(100) SnSi$_2$CGe$_2$ surface in I$\bar{4}$m2, t$_{film}$ = 7.3 Å
functional: r²SCAN
remark: doubtful: it includes the strain energy of another functional's geometry
specific surface energy: 0.55 J m⁻²

CoCrS2Br2 in Pmm2, sheet, 2 layers
functional: rev-vdW-DF2
total magnetic moment per atom: 0.50 Bohr magnetons per atom

(10$\bar{1}$0) WZ indium(III) phosphide surface, t$_{film}$ = 14.2 Å
functional: HSE06@PBE
computed minimum direct band gap: 1.732 eV
experimental value: InP (P63mc): band gap 1.42 eV (nanostructure, 300 K, photoluminescence)

(10$\bar{1}$0) Hf$_3$Sb$_2$S$_3$ surface in P$\bar{6}$2m, t$_{film}$ = 12.5 Å
functional: LDA
remark: doubtful: it includes the strain energy of another functional's geometry
specific surface energy: 1.37 J m⁻²

MgZnO2 in P3m1
functional: SevenNet-l3i5 (machine-learned potential)
volume per atom: 12.3 Å³/atom

Sn$_3$HfO$_8$ in P3m1
functional: MACE-MPA-0 (machine-learned potential)
enthalpy of formation: -1.91 eV per atom

vanadium dioxide(B), (001) face, t$_{film}$ = 6.2 Å
functional: revPBE
DOS within ~0.2 eV of E$_F$: 0.332 states/eV per atom
spin polarisation of the electronic states near the Fermi level: 98.66 %
largest atomic spin magnetic moment: 1.067 μ_B

PtCu$_3$ in Pm$\bar{3}$m
functional: RPBE
remark: doubtful
DOS within ~0.4 eV of E$_F$: 0.424 states/eV per atom

(110) ordered Hf$_{1.5}$Ti$_{0.5}$CN surface in P4mm, t$_{film}$ = 6.8 Å
functional: GGA-PBE
specific surface energy: 1.46 J m⁻²

Ni$_3$CuSr$_2$As$_4$ in C222
functional: GGA-PBE
enthalpy of formation: -0.63 eV per atom

SbVC2 in R3m
functional: PBE+D2
remark: doubtful: it includes the strain energy of another functional's geometry
enthalpy of formation: 0.74 eV per atom

(001) beta-iron monoboride surface in Pnma, t$_{film}$ = 9.9 Å
functional: rev-vdW-DF2
work function Φ: 5.02 eV
experimental value: FeB (Pnma): work function 3.6 eV

(100) Fe$_2$CsSiAs surface in I4mm, t$_{film}$ = 3.7 Å
functional: GGA-PBEsol
total magnetic moment per atom: 0.78 Bohr magnetons per atom

ordered Ta$_{0.5}$Nb$_{0.5}$Co$_2$ in F$\bar{4}$3m
functional: SCAN
remark: doubtful: the average over energy may be far from the value at the Fermi level itself, and can even change the other way
spin polarisation of the electronic states near the Fermi level: 14.84 %

arsenic tritelluride (As$_2$Te$_3$) in C2/m, neutral point defect As$_{Te}$ (site 3 of 3), 30-atom supercell
functional: optB88-vdW
remark: doubtful
computed energy gap between occupied and unoccupied states: 0.000 eV

Ti6SeS5 in P-6m2, Te substituting for S (site 2 of 3), 20% Te
functional: LDA
remark: doubtful: the average over energy may be far from the value at the Fermi level itself, and can even change the other way
DOS within ~0.4 eV of E$_F$: 0.640 states/eV per atom